We ran r²SCAN on BaSrH3NSe6 (P-62c) (remark: doubtful: the gap is so narrow that the bands may be inverted) and found that its conduction-band effective mass is 0.46 m_0.
We ran rSCAN on the (100) surface of Ga2Al3As5 (I-4m2) (6.1 Å film) (remark: doubtful: it includes the strain energy of another functional's geometry) and found that its γ_surf is 0.84 J m⁻².
When a rutile hafnium(IV) oxide(0 0 1) slab (t_film = 11.2 Å) is calculated with WC (remark: doubtful: it includes the strain energy of another functional's geometry), the γ_surf is 2.07 J m⁻².
We ran HSE06 on the (11-20) surface of InScO3 (P3m1) (11.8 Å film) and found that its calculated minimum direct band gap is 3.554 eV.
When Se-site S (site 2 of 3) in Ga4TeSe3 (P3m1) (1/12 substitution) is calculated with PET-OMAD-S+D3(BJ) (machine-learned potential), the ΔE_sub is -0.33 eV.
We ran PBE on Nb2BP (P63/mmc) and found that its heat of formation is -0.88 eV/atom.
We ran PBEsol on a CoNiCu(0 1 0) slab (Imm2) (t_film = 7.2 Å) (remark: doubtful: it includes the strain energy of another functional's geometry) and found that its γ_surf is 2.79 J m⁻².
We ran PBE on orthorhombic perovskite scandium orthoaluminate and found that its lattice constant a is 5.264 angstrom, its b lattice parameter is 7.299 angstrom and its lattice constant c is 4.974 angstrom. In the lab, it shows a = 5.232, b = 7.204, c = 4.937 Å (diffraction, on the paper's own axes).